Calculated properties

ReO3-type ScF3 was studied in HSE06 hybrid DFT, where its high-frequency relative permittivity equals 2.01.

In the lab, FeTiO3 (R-3) shows a formation enthalpy of -1246.4 kJ/mol (298 K). ilmenite FeTiO3 in R-3, No. 148 was studied in DFT-LDA, where its enthalpy of formation equals -2.5 eV per atom.

When CsF (Fm-3m) is measured, the formation enthalpy is -553.5 kJ/mol, or -2.868 eV/atom (cubic, 298 K). Within SCAN, rock salt CsF is found to have an enthalpy of formation of -2.9 eV per atom.

Within r2SCANh, K2Ca(CO3)2 in R-3m is found to have a shear modulus (isotropic average) of 24.5 GPa, a polycrystalline elastic modulus E of 63.8 GPa, a ν (polycrystalline) of 0.301, an elastic stiffness constant C11 of 130 GPa, an elastic stiffness constant C12 of 41.1 GPa and an elastic stiffness constant C13 of 32.4 GPa.

Within r2SCAN, corrected for spin-orbit coupling, RbBiGeS4 in P21/c, No. 14 is found to have an enthalpy of formation of -0.7 eV per atom.

Within BLYP, GdAgGe in P-62m, No. 189 is found to have a spin moment per Gd atom of 6.92 μ_B.

Within DD-RSH-CAM with spin-orbit coupling, Pb3Bi(PO4)3 in Cc (on the r2SCAN structure) is found to have a computed VBM–CBM gap of 5.5 eV.

Measurements on YB2 (P6/mmm) find a volume of 12.12 Å³/atom (diffraction). AlB2-type YB2 was studied in HSE06 hybrid DFT, where its average volume per atom equals 12 A^3/atom.